HfSi5Ge5C (Cm); PET-OMAD-S (machine-learned potential); enthalpy of formation: 0.06 eV per atom
SiGe (P6_3/mmc); PBEsol; enthalpy of formation: 0.27 eV per atom
SrCaHf2O6 (P4/mmm); PBEsol; enthalpy of formation: -3.41 eV per atom
Mg2Cu (P6222); r2SCAN (remark: doubtful: it includes the strain energy of another functional's geometry); enthalpy of formation: -0.10 eV per atom; vs experimental value: Mg2Cu (Fddd): formation enthalpy = -29 kJ/mol, or -0.099 eV per atom (by calorimetry)
In2Bi (P6/mmm); SevenNet-0 (machine-learned potential); enthalpy of formation: 0.02 eV per atom
V3Fe3Co2 (P-4m2); PET-OMat-S (machine-learned potential); enthalpy of formation: -0.08 eV per atom
TaRuC2 (P-6); revPBE; enthalpy of formation: 0.36 eV per atom
AlGa5N6 (P31m); WC (remark: doubtful: it includes the strain energy of another functional's geometry); enthalpy of formation: -0.89 eV per atom
Pb2SbAuTe5 (P3m1); SevenNet-l3i5 (machine-learned potential); enthalpy of formation: -0.20 eV per atom
Mg3Cd3P4 (P-42m); PBEsol; enthalpy of formation: -0.16 eV per atom
LiBSiSe4 (I-4); PBEsol; enthalpy of formation: -0.50 eV per atom
Ti3Co3Ge2Si (P-62m); SCAN (remark: doubtful: it includes the strain energy of another functional's geometry); enthalpy of formation: -0.68 eV per atom
CuAlNF (P3m1); PBEsol; enthalpy of formation: -1.31 eV per atom
CaGdCuO4 (I4mm); MACE-MPA-0 (machine-learned potential); enthalpy of formation: -2.35 eV per atom
NiTi (I4/mmm); PBEsol; enthalpy of formation: -0.38 eV per atom; vs experimental value: NiTi (phase not stated): formation enthalpy = -67 kJ/mol, or -0.347 eV/atom (298 K)
In2Al2As3P (P1); r2SCAN; enthalpy of formation: -0.51 eV per atom
Ta3Nb5C8 (P3m1); PET-OMat-S (machine-learned potential); enthalpy of formation: -0.17 eV per atom
SnSi3S8 (Pmmm); PBEsol; enthalpy of formation: -0.31 eV per atom
Ti2PdCoSi4 (Pm); MS2 (remark: doubtful: it includes the strain energy of another functional's geometry); enthalpy of formation: -0.36 eV per atom
HfTi2MoO8 (Cmmm); PBE (remark: doubtful: it includes the strain energy of another functional's geometry); enthalpy of formation: -2.87 eV per atom
FeCo2Pd (P4mm); SevenNet-0 (machine-learned potential); enthalpy of formation: 0.06 eV per atom
Ca3La3CdPb (R-3m); PBEsol; enthalpy of formation: -0.22 eV per atom
Be2Mn (P63/mmc); PW91 (remark: doubtful: it includes the strain energy of another functional's geometry); enthalpy of formation: -0.25 eV per atom
Hf2CN (P2/m); TPSS (remark: doubtful: it includes the strain energy of another functional's geometry); enthalpy of formation: -1.55 eV per atom